Computed values

Within BLYP, trigonal potassium magnesium bismuth chloride KMgBiCl6 in P312, #149 (3 GPa) is found to have a calculated direct gap Eg,dir of 4.052 eV. epsilon-FeSi in P2_13, #198 (12 GPa) was studied in PBE0, where its calculated direct gap Eg,dir equals 1.954 eV. As measured, FeSi (cubic FeSi (B20), P213) at ambient pressure has a smallest direct gap of 0.07 eV (single crystal, 7 K, spectroscopic ellipsometry). Within r2SCANh, AuInS2 in P42/m (-0.5% biaxial strain in the (001) plane) is found to have a calculated direct gap Eg,dir of 4.111 eV. Within DD-RSH-CAM, F in R-3m (at 2 GPa) is found to have a calculated direct gap Eg,dir of 12.98 eV. monoclinic ordered GaP0.6As0.4 in C2, #5 ([010]–[001] shear strain: +3.38%) was studied in M05-2X, where its calculated direct gap Eg,dir equals 4.402 eV. As measured, GaP0.6As0.4 (alloy, F-43m) has a smallest direct gap of 2.16 eV (polycrystal, 1e+17 carriers per cm³, 300 K, electroreflectance). Within N12-SX, trigonal Yb2O2S in P-3m1, #164 (3 GPa) (remark: 4f levels left out) is found to have a calculated direct gap Eg,dir of 4.545 eV and a hole effective mass mh* harmonically averaged over directions of 0.846 m_0. LaF2I in R-3m (+1.5% biaxial strain in the (0001) plane) was studied in EV93, where its calculated direct gap Eg,dir equals 2.938 eV. Within DFT-LDA, MgZnMo2O8 in P2 is found to have a calculated direct gap Eg,dir of 2.321 eV. Within HSE06 hybrid DFT, Lu2O3 in Cmcm (-2% biaxial strain in the (010) plane) is found to have a calculated direct gap Eg,dir of 4.212 eV and a median optical transition energy E_med of 11.07 eV. Experimentally, unstrained Lu2O3 (cubic, Ia-3) has a band gap of 5.8 eV. Within DSH, C10H8N2S2 in P21/c is found to have a calculated direct gap Eg,dir of 5.288 eV. rhombohedral YZnPSe in R-3m, #166 was studied in r2SCAN+D3(BJ), where its calculated direct gap Eg,dir equals 1.144 eV. Within HSE06+D3(BJ), monoclinic C4H2N2O4 in P2_1/c, #14 (4.5 GPa) is found to have a calculated direct gap Eg,dir of 3.632 eV. monoclinic TaNO2F6 in C2/m, #12 (1 GPa) was studied in r2SCAN+D3(BJ), where its calculated direct gap Eg,dir equals 4.289 eV. Within r2SCANh, monoclinic magnesium tin zinc selenide Mg2SnZnSe4 in C2/m, #12 is found to have a calculated direct gap Eg,dir of 2.029 eV. Within optB88-vdW, triclinic C7H6N4Te in P-1, #2 is found to have a calculated direct gap Eg,dir of 1.544 eV. Within N12-SX, Ca2ZnNSb in P21/m (on the lattice of Sr2ZnNSb) is found to have a calculated direct gap Eg,dir of 1.142 eV.